PBEsol gives orthorhombic VSn2 (space group #70) a volume of 19.7 Å³/atom. Experimentally, it has a volume of 20.24 Å³/atom (diffraction).
SevenNet-0 (machine-learned potential) gives orthorhombic Ba3HfTi2O9 (space group #25) (-0.8% uniaxial strain along [010]) a volume of 13.9 Å³/atom.
PBEsol predicts that wurtzite boron monophosphide (space group #186) has a volume of 11.5 Å³/atom. In experiments on BP (F-43m), the volume is 11.77 Å³/atom (diffraction).
SevenNet-0 (machine-learned potential) gives SnGe2Se3 (space group Cm) a volume of 26.1 Å³/atom.
PBEsol gives hexagonal niobium(IV) carbide (NbC) (space group #194) a volume of 12.9 Å³/atom. As measured, NbC (Fm-3m) has a volume of 11.16 Å³/atom (diffraction).
PBE+U gives hexagonal KNaCrF6 (space group #186) a volume of 14.8 Å³/atom.
PBE predicts that trigonal Ru2RhNi (space group #156) has a volume of 13.3 Å³/atom.
PET-MAD-S 1.6 (machine-learned potential) predicts that famatinite-type Cu3AsSe4 (+1.5% uniaxial strain along [100]) has a volume of 21.5 Å³/atom.